First-principles data

MACE-MPA-0 (machine-learned potential) gives RbI3 (I4/mmm) a volume of 46 Å³/atom.

r2SCAN meta-GGA predicts that Li2SrTa2O7 (I4/mmm) (-1.5% uniaxial strain along [001]) has a volume of 12 Å³/atom. Experiment gives unstrained Li2SrTa2O7 (I4/mmm) a volume of 11.83 Å³/atom (diffraction).

optB88-vdW predicts that rock-salt ZrN (Fm-3m) has a bulk modulus of 254 GPa. When it is measured, the bulk modulus is 249 GPa (cubic rocksalt).

DFT (PBE) gives fcc Co a net magnetic moment of 1.7 μB/atom. Measurements on it find a saturation moment per atom of 1.7 μB (fcc, approximate value).

DFT (PBEsol) predicts that VNbCP (P6̄m2) (-0.8% biaxial strain in the (10-10) plane) has a volume of 12 Å³/atom.

MACE-MPA-0 (machine-learned potential) predicts that ordered AlP₀.₂As₀.₈ (I4̄) has an elastic constant C44 of 50.82 GPa.

r2SCAN meta-GGA gives PtPdGe₂ (Pmc2₁) a formation energy of -0.5 eV/atom.

DFT (PBEsol) predicts that InGaAlSb₃ (Imm2) (+2% biaxial strain in the (100) plane) (remark: without LO-TO splitting) has a highest zone-center phonon frequency of 306 cm-1.

HSEsol predicts that MgCd₂ZnO₄ (P3m1) (-4.5% biaxial strain in the (0001) plane) has a computed band gap of 1.1 eV.

MACE-MPA-0 (machine-learned potential) gives NbSb₂ (C2/m) (-0.8% biaxial strain in the (010) plane) a volume of 23 Å³/atom. Measurements on unstrained NbSb2 (C2/m) find a volume of 22.25 Å³/atom (130 K, diffraction).

DFT-LDA gives α-NaAlO₂ (+2.4% biaxial strain in the (0001) plane) a mean electron effective mass of 0.37 m_e.

DFT (PBE) gives MnPtNi₂ (R3̄m) (remark: not the ground state; doubtful: it includes the strain energy of another functional's geometry) a formation energy of 0.0 eV/atom.

SCAN predicts that ordered Hf₀.₅Zr₀.₅O₂ (Pc) (+0.8% biaxial strain in the (001) plane) has a hole mass (harmonic mean over directions) of 1.739 m_e.

DFT (PBEsol) gives YAlN₂ (R3̄m) a density of 5.295 g/cm³, a mean distance to the nearest neighbour of 2.201 Å, a lattice constant a of 3.194 Å, a lattice constant c of 15.32 Å and a mean distance from the Y site to its 6 nearest neighbours of 2.340 Å.

SevenNet-l3i5 (machine-learned potential) predicts that ordered Ta₀.₇₅Nb₀.₂₅Ir (I4/mmm) has an elastic constant C44 of 84.43 GPa, a Poisson's ratio (Hill average) of 0.397, a longitudinal speed of sound in a polycrystal of 4.443 km/s, a transverse speed of sound in a polycrystal of 1.838 km/s and an elastic Debye temperature of 244.8 K.

PET-OMat-S (machine-learned potential) gives InAlAsP (Pmn21) a lowest optical phonon at the zone centre (negative if imaginary) of 63.99 cm⁻¹.

r2SCAN meta-GGA predicts that Heusler MnFe₂Si has a net magnetic moment of 1.6 μB/atom. Experiment gives it a saturation moment per atom of 0.583 μB (L2_1).

DFT-LDA predicts that SrHfO₃ (Pm3̄m) (on the lattice of SrTiO3) has a computed smallest direct gap of 3.718 eV. Experiment gives SrHfO3 (Pnma) a band gap of 6.1 eV (film, spectroscopic ellipsometry).

DFT (PBEsol) gives La₂CuVO₆ (P4/mmm) a volume of 12 Å³/atom.

WC gives Lu₂Sc₂Si₃ (P6̄m2) (at 6 GPa) a density of states within about 0.2 eV of the Fermi level of 0.607 states/eV per atom.

PET-MAD-S 1.6 (machine-learned potential) gives ordered Sn₀.₂₅Si₀.₂₅Ge₀.₅ (Pmm2) (at 3 GPa) a lowest optical phonon at the zone centre (negative if imaginary) of 70.02 cm⁻¹.

DFT-LDA predicts that rhombohedral perovskite BiAlO₃ (-2.25% biaxial strain in the (0001) plane, other dimensions held) has a hole mass (harmonic mean over directions) of 1.844 m_e.

DFT (PBEsol) predicts that ZrNbSi2 (Pmmm) (at 2.5 GPa) has a volume of 16 Å³/atom.

DFT (PBE) predicts that thiospinel ZnCr₂S₄ has a formation energy of -0.8 eV/atom.